{"compound": "orthorhombic silver niobate", "space_group": "#57", "method": "r²SCAN shifted to the HSE06 gap", "long-wavelength limit of the optical refractive index n_∞": 2.36, "ε_∞": 5.55, "refractive index at 589 nm": 2.46, "long-wavelength birefringence": 0.082, "birefringence at a wavelength of 589 nm": 0.104, "constringence": 16}
{"compound": "orthorhombic magnesium metasilicate perovskite", "method": "r²SCAN shifted to the HSE06 gap", "long-wavelength limit of the optical refractive index n_∞": 1.74, "ε_∞": 3.03, "refractive index at 589 nm": 1.75, "long-wavelength birefringence": 0.004, "birefringence at a wavelength of 589 nm": 0.004, "constringence": 96, "observed": "refractive index 1.722 (orthorhombic perovskite, single crystal, at 589 nm, least principal value); MgSiO3 (enstatite (orthorhombic), Pbca): size of the birefringence 0.009; MgSiO3 (Pbca): electronic permittivity 2.76 (along a, 60 K, polarised infrared reflectance)"}
{"compound": "Cu1 Mg1 Ni1", "space_group": "#74", "method": "r²SCAN", "hyperbolic bandwidth [eV]": 0.00, "avg. Im ε_inter for λ from 800 to 2500 nm": 38}
{"compound": "Ni1 P1 Sr1", "space_group": "#198", "method": "r²SCAN", "K_0 [GPa]": 84}
{"compound": "Al1 Ni1 Sc1", "space_group": "#62", "method": "r²SCAN", "average partial charge on scandium by Bader partitioning [e]": 1.51, "average partial charge on nickel by Bader partitioning [e]": -2.57, "average partial charge on aluminum by Bader partitioning [e]": 1.06}
{"compound": "Ga2 Mn1 Pt8", "space_group": "#12", "method": "r²SCAN", "calculated band gap [eV]": 0.00}
{"compound": "B4 Ba1 Cr3 O12", "space_group": "#155", "method": "r²SCAN+U", "principal EFG component V_zz at the Ba site [×10²¹ V/m²]": -9.50, "η of the EFG at Ba": 0.00, "abs(C_Q) for Ba [MHz]": 54.2, "Ba NQR frequency ν_NQR (highest line) [MHz]": 27.1, "principal EFG component V_zz at the Cr site [×10²¹ V/m²]": 2.97, "η of the EFG at Cr": 0.19}
{"compound": "Ti2MoSi", "space_group": "P4/mmm", "method": "r²SCAN", "modulus of elasticity in shear [GPa]": 91.9, "Young's modulus [GPa]": 235, "ν": 0.28, "ρ [g cm⁻³]": 6.10, "bulk modulus of elasticity [GPa]": 176, "universal anisotropy index (5G_V/G_R + K_V/K_R − 6)": 0.56}
{"compound": "Ga3 Mn1 Rh2", "space_group": "#123", "method": "r²SCAN", "N_3d(E_F) of Mn in states/(eV·Mn atom)": 0.45, "N_4d(E_F) of Rh in states/(eV·Rh atom)": 0.25, "N_4s(E_F) of Ga in states/(eV·Ga atom)": 0.061, "N_4p(E_F) of Ga in states/(eV·Ga atom)": 0.15}
{"compound": "Mo1 Ti2 V2", "space_group": "#12", "method": "r²SCAN", "11 component of the elastic stiffness tensor in Voigt notation [GPa]": 210, "12 component of the elastic stiffness tensor in Voigt notation [GPa]": 67.2, "13 component of the elastic stiffness tensor in Voigt notation [GPa]": 97.0, "22 component of the elastic stiffness tensor in Voigt notation [GPa]": 221, "23 component of the elastic stiffness tensor in Voigt notation [GPa]": 94.9, "33 component of the elastic stiffness tensor in Voigt notation [GPa]": 208}
{"compound": "CaLaNi4Ge4", "space_group": "P4/mmm", "method": "r²SCAN", "400–700 nm absorption cross section per volume of a sphere in water in the small-particle limit [μm²/μm³]": 20, "700–1350 nm absorption cross section per volume of a sphere in water in the small-particle limit [μm²/μm³]": 10}
{"compound": "C11H8FN3O", "space_group": "#7", "method": "r²SCAN+rVV10 shifted to the HSE06 gap", "photon energy at which the direct absorption coefficient reaches 1 μm⁻¹ [eV]": 3.22, "calculated optical absorption onset relative to E_g [eV]": 0.19, "photon energy at which the direct absorption coefficient reaches 10 μm⁻¹ [eV]": 3.31, "direct absorption coefficient at 589 nm [per μm]": 0.00, "ideal solar cell efficiency η (thickness L = 0.5 μm, direct absorption) [%]": 2.5}
{"compound": "Rh3 Ru1 V2", "space_group": "#10", "method": "r²SCAN", "avg. Bader vol. (V) [Å3]": 9.6, "avg. Bader vol. (Ru) [Å3]": 14.2, "avg. Bader vol. (Rh) [Å3]": 15.8}
{"compound": "Fe1 Ni1 P2 Y1", "space_group": "#119", "method": "r²SCAN", "electronic DOS at the Fermi energy [per eV per atom]": 0.34}
{"compound": "Ga3 Pt1 Y2", "space_group": "#8", "method": "r²SCAN", "remark": "metallic, and in good metals electrons carry most of the heat", "electronic thermal conductivity at 300 K from the Wiedemann–Franz law (PBEsol) [W m-1 K-1]": 16, "Pugh's ductility index (B/G)": 1.86, "speed of longitudinal sound waves [km/s]": 4.56, "transverse elastic wave velocity v_t [km/s]": 2.55, "Debye velocity [km/s]": 2.84, "Θ_D [K]": 313, "minimum lattice thermal conductivity [W m-1 K-1]": 0.73}
{"compound": "KAgBaCl4", "space_group": "P21/m", "method": "r²SCAN+rVV10", "distance to the convex hull [meV atom⁻¹]": 77, "cohesive energy [eV atom⁻¹]": 3.72, "ρ [g cm⁻³]": 3.52}